DFT results

| crystal | symmetry | case | theory | remark | result | lab value |
|---|---|---|---|---|---|---|
| TiMoSSe3 | P3m1 | - | rVV10 | - | electronic DOS in a window of about ±0.2 eV centered on the Fermi energy 0.382 states/eV per atom; VRH shear modulus G 22.55 GPa; aggregate Young's modulus Y (VRH) 58.22 GPa; elastic stiffness c11 142.7 GPa; elastic stiffness c12 45.82 GPa; elastic stiffness c13 14.30 GPa | - |
| Ca3NF3 | P2_1/m | - | GGA-PBEsol | doubtful | reciprocal of the direction-averaged inverse hole effective mass 1.661 m0 | - |
| Cu2CdI4 | I-42m | - | GGA-PBEsol | - | compression modulus 21 GPa | - |
| MgYZn4 | P6/mmm | - | HSE | - | electronic DOS in a window of about ±0.2 eV centered on the Fermi energy 0.371 states/eV per atom | - |
| wurtzite GaP | P63mc | - | r²SCAN | - | compression modulus 88 GPa | GaP (zinc blende, F-43m): bulk modulus 87.5 GPa (single crystal, single-crystal XRD in diamond anvil cell) |
| CdMgTe2 | P4/mmm | - | MS2 | - | volume per atom 26.6 Å³/atom | - |
| YScCu2O2Te2 | P4mm | on the lattice of YScCu2O2Se2 | r2SCAN+D3(BJ)-ATM | - | ε(0) 17.1 | - |
| Zr8LiPdAg2 | I4/mmm | - | HSE | - | electronic DOS in a window of about ±0.4 eV centered on the Fermi energy 0.482 states/eV per atom | - |
| zinc oxide | F-43m | uniaxial strain ∥ [001]: +4.5% | r²SCAN | - | calculated VBM–CBM gap 1.05 eV | unstrained ZnO (zinc blende, F-43m): band gap 3.27 eV |
| V5Cu | P2/m | - | HSE12 | - | calculated VBM–CBM gap 0.00 eV | - |
| Li2BaSrSb2 | P-3m1 | - | SevenNet-l3i5 (machine-learned potential) | - | elastic stiffness c44 16.65 GPa; Poisson's ratio from the Hill-averaged bulk and shear moduli 0.287; polycrystalline longitudinal elastic wave velocity vl 3.538 km s⁻¹; transverse sound velocity vt of the polycrystalline aggregate 1.934 km s⁻¹; Debye characteristic temperature from elastic data 206.6 K | - |
| SrO | Pm-3m | - | GGA-PBEsol | - | VRH shear modulus G 32.14 GPa; aggregate Young's modulus Y (VRH) 87.11 GPa; total energy with respect to the NaCl-type structure 372.7 meV/atom; Poisson's ratio from the Hill-averaged bulk and shear moduli 0.355 | SrO (Fm-3m): shear modulus 60.7 GPa (240 K, Hill average of single-crystal elastic constants), Young's modulus 146.9 GPa (240 K, Hill average of single-crystal elastic constants), Poisson's ratio 0.235 (isotropic average of measured elastic constants) |